First-principles data

| crystal | space group | system | method | remark | result | measured |
|---|---|---|---|---|---|---|
| HfAuAg | P4/mmm | (110) surface, 9.9 Å film | vdW-DF | - | theoretical band gap 0.00 eV | - |
| Ta3Nb | P4/mmm | - | mBEEF | - | density of states within about 0.4 eV of the Fermi energy 1.342 states/eV per atom | - |
| CdInPS(11-20) surface | R3m | d_slab = 4.1 Å | AM05 | - | ionization potential (IP) 5.66 eV | - |
| Ru2Co3Ni5Ag6 | P1 | - | GGA-PBEsol | - | theoretical band gap 0.00 eV | - |
| Sc8Te | P-62m | neutral Sc vacancy defect (13-fold site), 27-site supercell | HSE06 | - | density of states within about 0.4 eV of the Fermi energy 0.754 states/eV per atom | - |
| HfZrN(11-20) surface | P3m1 | d_slab = 4.8 Å | mBEEF | - | E_vac − E_F 3.22 eV | - |
| B11 TiAu | P4/nmm | (100) surface, 5.0 Å film | PBEsol+DMFT | - | largest long-lived d-shell local moment in the paramagnetic state 0.680 μB; highest instantaneous on-site magnetic moment of the d electrons 1.794 μB; m*/m_band 1.481 | - |
| post-perovskite magnesium metagermanate | Cmcm | Ni substitutional on Mg, on 1 of 6 sublattice sites | HSE06 | - | theoretical widest band gap in the vicinity of the Fermi level 4.333 eV; theoretical E_LUMO − E_HOMO 4.333 eV; cell spin magnetic moment 2 μB; maximum spin magnetic moment on a single atom 1.705 μB | undoped MgGeO3 (Pbca): optical gap 5.68 eV (polycrystal, 295 K, diffuse reflectance) |
| RbIn5S8 | C2/m | P substitutional on S (site 4 of 4), on 1 of 16 sublattice sites | HSE06 | doubtful | theoretical widest band gap in the vicinity of the Fermi level 1.078 eV | - |
| VPd9Sn2 | P4/mmm | In substitutional on Sn, on 1 of 4 sublattice sites | LDA | - | density of states within about 0.4 eV of the Fermi energy 0.584 states/eV per atom; spin polarization near the Fermi level 35.83 %; maximum spin magnetic moment on a single atom 0.864 μB | - |
| Na2Li2IrO4(001) surface | C2/m | d_slab = 6.0 Å | r²SCAN | - | surface energy 0.46 J/m^2 | - |
| TaNbMoP3 | Cm | neutral P vacancy defect (next to 3 Mo, 2 Nb and 1 Ta), 36-site supercell | r²SCAN | - | density of states within about 0.4 eV of the Fermi energy 0.410 states/eV per atom | - |
| SrMg2Ag2Sn2 | R-3m | neutral Sr-on-Mg antisite, 28-atom cell | GGA-PBEsol | - | density of states within about 0.4 eV of the Fermi energy 0.281 states/eV per atom | - |
| PtAg(110) surface | P4/nmm | d_slab = 7.9 Å | mBEEF | - | theoretical band gap 0.00 eV | - |
| aluminum sulfide | C2/m | neutral S vacancy defect (site 2 of 3), 60-atom simulation cell, Al-rich chemical potentials | r2SCAN+rVV10 | - | formation energy 1.98 eV | - |
| Sr3Ca15Bi2Te16 | P1 | far configuration | HSE06 | doubtful: it includes the strain energy of another functional's geometry | pair interaction energy E_int (negative values indicate attraction) -0.604 eV | - |
| CeTeCl | - | (001) slab, ≈8 Å thick, Te → Se substitution at the outermost Te sites | HSE12s | - | maximum spin magnetic moment on a single atom 0.993 μB | - |
| La2CoNiO6 | R-3 | Mn substitutional on Ni, on 1 of 4 sublattice sites | r²SCAN | - | cell spin magnetic moment 13.06 μB; maximum spin magnetic moment on a single atom 2.949 μB | - |
| Y4HfZrAs5P | Cm | - | MACE-MPA-0 (machine-learned potential) | - | volume per atom 22.6 A^3/atom | - |
| EuVO4 | - | (001) film, about 11 Å thick, with Se for the outermost O | r²SCAN | doubtful: the cell isn't fully relaxed | maximum spin magnetic moment on a single atom 6.434 μB | - |
| Ta2MoAlN2 | P21/m | - | LDA | - | density of states within about 0.4 eV of the Fermi energy 0.381 states/eV per atom | - |
| GaAlInN3 | Cc | - | WC | doubtful: it includes the strain energy of another functional's geometry | formation enthalpy -0.62 eV per atom | - |
| V2WFe | Fm-3m | - | SG4 | - | wavenumber of the lowest-lying optical phonon at the Brillouin zone centre (negative if imaginary) 235.0 cm-1 | - |
| Mg3Cd2ZnSe6 | P3m1 | neutral Cd vacancy defect (site 2 of 2), 48-site supercell | mBEEF | doubtful: the moment doesn't fit the electron count, so bands are partly filled on this k-mesh | cell spin magnetic moment 1.556 μB; maximum spin magnetic moment on a single atom 0.265 μB | - |